Calculated properties

Within HSEsol, intermetallic Cu5Au5Sn2 (P2, No. 3) (P = 7.5 GPa) is found to have a density of states within about 0.4 eV of the Fermi level of 0.221 states/eV per atom. BeZn4Se4Te (R3m, No. 160) was studied in hybrid DFT (HSE06), where its theoretical band gap equals 2.26 eV. Within rVV10, beta-tetrathiafulvalene (C6H4S4) (remark: doubtful) is found to have an electron effective mass of 2.98 electron masses. Experiment gives unstrained MgTeMoO6 (P21212) a volume of 13.12 Å³/atom (296 K, diffraction). MgTeMoO6 (P21212) (+3% biaxial strain in the (001) plane) was studied in rev-vdW-DF2, where its volume equals 13.8 Å³ per atom. Within PET-OMat-S (machine-learned potential), intermetallic Fe2Co7Pt3 (Cm, No. 8) (under biaxial strain of -3% in the (001) plane, other dimensions fixed) is found to have an energy relative to the unstrained cell of 20.06 meV/atom and a mean in-plane stress, positive in tension of -9.354 GPa. titanium cobalt silicide (TiCo2Si6) (P-3m1, No. 164) was studied in DFT (r2SCAN), where its lattice constant a equals 3.647 Å, its lattice constant c equals 10.83 Å, its density equals 4.450 g/cm³, its mean distance to the nearest neighbour equals 2.310 Å, its shortest distance from Ti to its first shell of neighbours equals 2.623 Å and its longest distance from Ti to its first shell of neighbours equals 2.863 Å. Na3CaYS4 (P-43m) was studied in DFT (PBEsol), where its hole mass (harmonic mean over directions) equals 1.366 m_e, its shear modulus (Hill average) equals 11.74 GPa, its Young's modulus (Hill average) equals 32.23 GPa, its elastic constant C11 equals 58.36 GPa and its elastic constant C12 equals 34.30 GPa. Within rigid-ion Morse (force field), calcium titanium oxide (CaTi2O5) (P-1, No. 2) is found to have a shear modulus (Hill average) of 58.55 GPa, a Young's modulus (Hill average) of 149.3 GPa, a Poisson's ratio (Hill average) of 0.276, a longitudinal speed of sound in a polycrystal of 7.261 km/s, a transverse speed of sound in a polycrystal of 4.042 km/s and an elastic Debye temperature of 577.4 K. barium digermanide (BaGe2) (I4/mmm, No. 139) was studied in DFT (r2SCAN), where its longitudinal speed of sound in a polycrystal equals 3.549 km/s, its transverse speed of sound in a polycrystal equals 1.810 km/s and its elastic Debye temperature equals 204.1 K. Within EAM (force field), intermetallic FeCo3Ni4 (Immm, No. 71) is found to have a bulk modulus of 171 GPa. Within r2SCAN+D4, intermetallic CaCu2Al (R-3m, No. 166) is found to have a theoretical band gap of 0.00 eV. intermetallic Pd6NiBi (P4/mmm, No. 123) (+1% axial strain in the [001] direction) was studied in DFT (r2SCAN) (remark: doubtful), where its orbital moment of the most magnetic element equals 0.062 μB, its energy relative to the unstrained cell equals 0.285 meV/atom and its uniaxial stress, positive in tension equals 0.573 GPa. Within MACE-MPA-0 (machine-learned potential), monostrontium ruthenate (SrRuO3) (Imma, No. 74) is found to have a formation energy of -1.92 eV per atom. Within hybrid DFT (HSE06), ordered Pt3Al0.5In0.5 (P4/mmm, No. 123) (P4/mmm chemical order, 33% hetero-pairs) is found to have a density of states within about 0.4 eV of the Fermi level of 0.508 states/eV per atom. Nb5WC3N3 (P3m1, No. 156) was studied in PET-OMAD-S (machine-learned potential), where its elastic constant C44 equals 148.0 GPa, its Poisson's ratio (Hill average) equals 0.260, its longitudinal speed of sound in a polycrystal equals 7.474 km/s, its transverse speed of sound in a polycrystal equals 4.257 km/s and its elastic Debye temperature equals 636.7 K. Within DFT (r2SCAN), intermetallic Ru4AgPt3Al8 (I4/mmm, No. 139) is found to have a theoretical band gap of 0.00 eV.